formula  space group  theory  result  lab value
zinc-blende InSb  F-43m  vdW-DF3-opt2  Γ-point TO mode frequency 169 cm⁻¹  zone-centre TO phonon 179 cm⁻¹ (cubic)
KAg₂PS₄  I4̄2m  B3LYP  calculated direct band gap 3.47 eV  -
β-Ga2Se3  Cc  vdW-DF2  mean atomic volume 28.2 Å³ per atom  volume 24.56 Å³/atom (diffraction)
antifluorite Mg2Ge  Fm-3m  LDA  lattice parameter a 6.285 angstrom  a = 6.38 Å (300 K)
rock-salt SrO  Fm-3m  rVV10  lattice parameter a 5.197 angstrom  a = 5.144 Å (rock-salt)
hexagonal rhenium diboride  P6₃/mmc  PBE0  shear modulus of a randomly oriented polycrystal 301 GPa; isotropic Young's modulus 712 GPa; orientation-averaged Poisson's ratio 0.181; c11 700 GPa; c12 184 GPa; c13 125 GPa  shear modulus 276 GPa (polycrystal, 300 K, resonant ultrasound spectroscopy), Young's modulus 712 GPa, Poisson's ratio 0.21 (hexagonal ReB2 type, 295 K, resonant ultrasound spectroscopy), C11 674 GPa (hexagonal ReB2 type, 295 K, resonant ultrasound spectroscopy), C12 192 GPa (hexagonal ReB2 type, 295 K, resonant ultrasound spectroscopy), C13 185 GPa (295 K, resonant ultrasound spectroscopy)
barium manganite  P6₃mc  B3LYP  ΔHf -2.48 eV atom⁻¹  -
cesium hexafluorohafnate  P3̄m1  HSE06  lattice parameter a 6.475 angstrom; length of lattice vector c 5.091 angstrom  a = 6.39, c = 5 Å (hexagonal, powder, X-ray diffraction card)
NaCl-type lanthanum antimonide  -  PBE  mean atomic volume 35.1 Å³ per atom  volume 34.17 Å³/atom (diffraction)
AgTaO3  R3c  r2SCAN  calculated direct band gap 2.34 eV  -
hcp rhenium  P6₃/mmc  BLYP  shear modulus of a randomly oriented polycrystal 149 GPa; isotropic Young's modulus 387 GPa; orientation-averaged Poisson's ratio 0.300; c11 535 GPa; c12 234 GPa; c13 198 GPa  shear modulus 176 GPa (polycrystal, 293 K), Young's modulus 466 GPa (hcp), Poisson's ratio 0.293, C11 612.5 GPa (single crystal, 298 K), C12 273 GPa (single crystal), C13 205.57 GPa (hcp, single crystal, 298 K, adiabatic)
Cs₂Hg₃S₄  Ibam  PBEsol  lattice parameter a 6.288 angstrom; unit-cell parameter b 11.573 angstrom; length of lattice vector c 14.230 angstrom  a = 6.278, b = 11.601, c = 14.431 Å (293 K, diffraction, on the paper's own axes)